PdNiAs (P-62m), +2.4% uniaxial strain parallel to [11-20] by GGA-PBE -> unit-cell edge length a 6.239 Å, c-axis lattice parameter 3.744 Å, calculated density 9.328 g/cm3, average nearest-neighbor distance 2.446 Å, distance from palladium to the closest atom in its first coordination shell 2.546 Å, distance from palladium to the furthest atom in its first coordination sphere 3.346 Å [measured: unstrained PdNiAs (majakite): density 10.5 g/cm³ (calculated from cell, X-ray)]
stage-2 LiC12, +1.2% uniaxial strain parallel to [1-100] by PBE+D3(BJ) -> unit-cell edge length a 4.326 Å, c-axis lattice parameter 6.996 Å, calculated density 2.228 g/cm3, average nearest-neighbor distance 1.500 Å, distance from lithium to the closest atom in its first coordination shell 2.338 Å, distance from lithium to the furthest atom in its first coordination sphere 2.348 Å [measured: unstrained LiC12 (P6/mmm): a = 4.29, c = 7.02 Å (in situ neutron powder diffraction)]
GeBiSbTe4, sheet by GGA-PBE -> unit-cell edge length a 4.308 Å, average nearest-neighbor distance 3.010 Å, thickness between the outermost atoms 11.26 Å
Sc2AlSb3 (P-6m2) by GGA-PBEsol -> unit-cell edge length a 4.132 Å, c-axis lattice parameter 9.881 Å, calculated density 5.480 g/cm3, average nearest-neighbor distance 2.884 Å
Ta3AlC2 (P63/mmc) by GGA-PBEsol -> unit-cell edge length a 3.076 Å, c-axis lattice parameter 19.14 Å, calculated density 12.58 g/cm3, average nearest-neighbor distance 2.292 Å, distance from aluminum to the closest atom in its first coordination shell 2.844 Å, distance from aluminum to the furthest atom in its first coordination sphere 3.076 Å [measured: a = 3.09, c = 19.16 Å, density 12.2 g/cm³ (theoretical density from lattice parameters)]
CsNbWO6 (Imma), (100) plane strained biaxially by +3% by GGA-PBEsol -> unit-cell edge length a 7.228 Å, cell length b 7.597 Å, c-axis lattice parameter 10.73 Å, calculated density 5.700 g/cm3, average nearest-neighbor distance 2.096 Å, distance from cesium to the closest atom in its first coordination shell 3.340 Å
NiCu9 (P-6m2), -2% uniaxial strain parallel to [11-20] by GGA-PBEsol -> unit-cell edge length a 2.507 Å, c-axis lattice parameter 20.77 Å, calculated density 9.399 g/cm3, average nearest-neighbor distance 2.454 Å, distance from nickel to the closest atom in its first coordination shell 2.454 Å, distance from nickel to the furthest atom in its first coordination sphere 2.507 Å
CoPtNi2Si4 (Pm), (010) plane strained biaxially by +2% by GGA-PBE -> unit-cell edge length a 5.359 Å, cell length b 3.281 Å, c-axis lattice parameter 11.87 Å, calculated density 7.699 g/cm3, average nearest-neighbor distance 2.317 Å, distance from cobalt to the closest atom in its first coordination shell 2.276 Å
RhPt2 (P-3m1), (0001) plane strained biaxially by +0.75% by GGA-PBE -> unit-cell edge length a 2.798 Å, c-axis lattice parameter 6.739 Å, calculated density 17.92 g/cm3, average nearest-neighbor distance 2.739 Å, distance from rhodium to the closest atom in its first coordination shell 2.739 Å, distance from rhodium to the furthest atom in its first coordination sphere 2.798 Å
titanium aluminium carbide 312 (Ti3AlC2) (P63/mmc) by GGA-PBEsol -> unit-cell edge length a 3.051 Å, c-axis lattice parameter 18.51 Å, calculated density 4.332 g/cm3, average nearest-neighbor distance 2.216 Å, distance from carbon to the closest atom in its first coordination shell 2.060 Å, distance from carbon to the furthest atom in its first coordination sphere 2.178 Å [measured: a = 3.06, c = 18.66 Å (powder, X-ray diffraction), density 4.2 g/cm³ (312 MAX phase)]
Ta3VO10 (Pm), under 8 GPa by GGA-PBEsol -> unit-cell edge length a 6.052 Å, cell length b 3.679 Å, c-axis lattice parameter 7.081 Å, calculated density 7.950 g/cm3, average nearest-neighbor distance 1.887 Å, distance from oxygen to the closest atom in its first coordination shell 1.825 Å
VO2 (I4/m), at 10 GPa by GGA-PBE -> unit-cell edge length a 9.758 Å, c-axis lattice parameter 2.805 Å, calculated density 4.125 g/cm3, average nearest-neighbor distance 1.819 Å, distance from oxygen to the closest atom in its first coordination shell 1.795 Å, distance from oxygen to the furthest atom in its first coordination sphere 2.054 Å [measured: VO2 (P21/c) at ambient pressure: density 4.65 g/cm³ (specific gravity); VO2 (VO2 (A_H), I4/m) at ambient pressure: a = 8.476, c = 3.824 Å]
RuCu2Al3 (Fmm2) by r²SCAN -> unit-cell edge length a 4.659 Å, cell length b 8.350 Å, c-axis lattice parameter 8.392 Å, calculated density 6.289 g/cm3, average nearest-neighbor distance 2.419 Å
GeSiCSn (P3m1) by GGA-PBE -> unit-cell edge length a 3.352 Å, c-axis lattice parameter 15.14 Å, calculated density 5.216 g/cm3, average nearest-neighbor distance 2.222 Å
CuCrTiTe4 (Ima2) by GGA-PBEsol -> unit-cell edge length a 8.047 Å, cell length b 11.11 Å, c-axis lattice parameter 7.648 Å, calculated density 6.547 g/cm3, average nearest-neighbor distance 2.554 Å
D023 zirconium trialuminide, (001) plane strained biaxially by +3% by r²SCAN -> unit-cell edge length a 4.118 Å, c-axis lattice parameter 16.99 Å, calculated density 3.970 g/cm3, average nearest-neighbor distance 2.893 Å, distance from zirconium to the closest atom in its first coordination shell 2.874 Å, distance from zirconium to the furthest atom in its first coordination sphere 3.044 Å [measured: unstrained ZrAl3 (tetragonal, I4/mmm): density 4.1 g/cm³; unstrained ZrAl3 (ZrAl3 type (DO23), I4/mmm): a = 4.011, c = 17.32 Å]
Pb8Cd2S5Te5 (Cm), -1% uniaxial strain parallel to [100] by GGA-PBE -> unit-cell edge length a 31.51 Å, cell length b 4.395 Å, c-axis lattice parameter 9.083 Å, calculated density 7.181 g/cm3, average nearest-neighbor distance 2.873 Å, distance from cadmium to the closest atom in its first coordination shell 2.617 Å
Mn3O4 (Fdd2) by GGA-PBEsol -> unit-cell edge length a 8.134 Å, cell length b 9.281 Å, c-axis lattice parameter 7.982 Å, calculated density 5.045 g/cm3, average nearest-neighbor distance 1.909 Å [measured: Mn3O4 (hausmannite, I41/amd): density 4.856 g/cm³ (natural mineral, specific gravity)]
NbCo2 (P6422), under 4.5 GPa by GGA-PBE -> unit-cell edge length a 4.533 Å, c-axis lattice parameter 6.422 Å, calculated density 9.188 g/cm3, average nearest-neighbor distance 2.508 Å, average nearest-neighbor distance at the 10-coordinate Co site 2.574 Å
Cd3B2Sn3C2 (P-6m2) by GGA-PBE -> unit-cell edge length a 3.860 Å, c-axis lattice parameter 14.08 Å, calculated density 6.755 g/cm3, average nearest-neighbor distance 2.332 Å
Bi3V3N8 (Pm), +1.2% uniaxial strain parallel to [100] by GGA-PBE -> unit-cell edge length a 8.127 Å, cell length b 3.322 Å, c-axis lattice parameter 9.196 Å, calculated density 6.004 g/cm3, average nearest-neighbor distance 1.919 Å, distance from bismuth to the closest atom in its first coordination shell 2.197 Å
Ca2Cd6SiGe (P4mm), -2.4% uniaxial strain parallel to [001] by GGA-PBEsol -> unit-cell edge length a 6.238 Å, c-axis lattice parameter 5.864 Å, calculated density 6.223 g/cm3, average nearest-neighbor distance 2.749 Å, distance from germanium to the closest atom in its first coordination shell 2.552 Å, distance from germanium to the furthest atom in its first coordination sphere 2.743 Å
goethite (HFeO2), (010) plane strained biaxially by +2% by GGA-PBE -> unit-cell edge length a 10.22 Å, cell length b 2.988 Å, c-axis lattice parameter 4.748 Å, calculated density 4.071 g/cm3, average nearest-neighbor distance 1.441 Å, distance from hydrogen to the closest atom in its first coordination shell 0.987 Å [measured: HFeO2 (Pnma): a = 9.913, b = 3.013, c = 4.58 Å (298 K, diffraction, on the paper's own axes); unstrained HFeO2 (goethite, Pnma): density 4.28 g/cm³ (natural mineral, given as specific gravity)]
VWSb2 (P-3m1) by GGA-PBE -> unit-cell edge length a 4.276 Å, c-axis lattice parameter 5.399 Å, calculated density 9.291 g/cm3, average nearest-neighbor distance 2.756 Å
SnGe (I-4m2) by GGA-PBEsol -> unit-cell edge length a 5.426 Å, c-axis lattice parameter 3.058 Å, calculated density 7.058 g/cm3, average nearest-neighbor distance 2.819 Å, shortest interatomic distance involving Sn 2.819 Å
Cd3ZnSSe3 (Cm), (001) plane strained biaxially by +3% by GGA-PBEsol -> unit-cell edge length a 15.98 Å, cell length b 4.275 Å, c-axis lattice parameter 7.111 Å, calculated density 5.281 g/cm3, average nearest-neighbor distance 2.529 Å, distance from zinc to the closest atom in its first coordination shell 2.465 Å
NaFe2O3 (P-3m1), +0.75% uniaxial strain parallel to [1-100] by GGA-PBE (remark: not the ground state) -> unit-cell edge length a 3.084 Å, c-axis lattice parameter 7.880 Å, calculated density 4.699 g/cm3, average nearest-neighbor distance 2.134 Å, distance from sodium to the closest atom in its first coordination shell 2.401 Å, distance from sodium to the furthest atom in its first coordination sphere 2.409 Å [measured: unstrained NaFe2O3 (P-3m1): a = 3.047, c = 7.778 Å (diffraction)]
In3NAs2 (Imm2) by GGA-PBEsol -> unit-cell edge length a 4.020 Å, cell length b 12.22 Å, c-axis lattice parameter 5.650 Å, calculated density 6.080 g/cm3, average nearest-neighbor distance 2.325 Å, distance from arsenic to the closest atom in its first coordination shell 2.598 Å
ZrSe2 (P42/nmc) by GGA-PBEsol -> unit-cell edge length a 4.589 Å, c-axis lattice parameter 6.606 Å, calculated density 5.948 g/cm3, average nearest-neighbor distance 2.671 Å, shortest interatomic distance involving Zr 2.671 Å [measured: ZrSe2 (hexagonal, P-3m1): density 5.48 g/cm³]
FeOsBi2I2 (P2/m), (100) plane strained biaxially by +1.5% by GGA-PBEsol -> unit-cell edge length a 5.742 Å, cell length b 3.852 Å, c-axis lattice parameter 6.581 Å, calculated density 10.50 g/cm3, average nearest-neighbor distance 2.618 Å, distance from iron to the closest atom in its first coordination shell 2.556 Å
MgZnSnO4 (Imma) by GGA-PBEsol -> unit-cell edge length a 6.082 Å, cell length b 6.110 Å, c-axis lattice parameter 8.610 Å, calculated density 5.655 g/cm3, average nearest-neighbor distance 2.010 Å, distance from zinc to the closest atom in its first coordination shell 2.097 Å
AlB2-type NbB2 (P6/mmm) by GGA-PBEsol -> unit-cell edge length a 3.095 Å, c-axis lattice parameter 3.283 Å, calculated density 6.986 g/cm3, average nearest-neighbor distance 2.000 Å [measured: a = 3.111 Å (hexagonal), density 6.8 g/cm³ (hexagonal, 298 K)]